Simulation summary

When VW7 (space group P4/mmm) is calculated with r²SCAN, the elastic constant C33 is 529.3 GPa, the elastic constant C44 is 132.7 GPa, the Poisson's ratio (Hill average) is 0.294, the longitudinal speed of sound in a polycrystal is 5.290 km/s, the transverse speed of sound in a polycrystal is 2.856 km/s and the elastic Debye temperature is 380.1 K. We ran HSE06 on CO2 (space group I-42d) and found that its elastic constant C33 is 341.5 GPa, its elastic constant C44 is 183.7 GPa, its Poisson's ratio (Hill average) is 0.162, its longitudinal speed of sound in a polycrystal is 10.39 km/s, its transverse speed of sound in a polycrystal is 6.602 km/s and its elastic Debye temperature is 1102 K. Measurements on CO2 (Pa-3) find a Poisson's ratio of 0.26 (80 K), a longitudinal speed of sound of 2.9 km/s (80 K, sound velocity measurement by Yamashita and Kato) and a transverse speed of sound of 1.65 km/s (80 K, sound velocity measurement by Yamashita and Kato). Measurements on CO2 (solid, Pa-3) find a Debye temperature of 140 K (calorimetric, from low-temperature heat capacity). When Mo4Ag (space group I4/m) is calculated with PBEsol, the elastic constant C33 is 348.4 GPa, the elastic constant C44 is 83.95 GPa, the Poisson's ratio (Hill average) is 0.367, the longitudinal speed of sound in a polycrystal is 5.590 km/s, the transverse speed of sound in a polycrystal is 2.559 km/s and the elastic Debye temperature is 343.4 K. We ran optB88-vdW on Zr3Se2Te4 (space group P-3m1) and found that its elastic constant C33 is 36.42 GPa, its elastic constant C44 is 11.25 GPa and its Poisson's ratio (Hill average) is 0.232.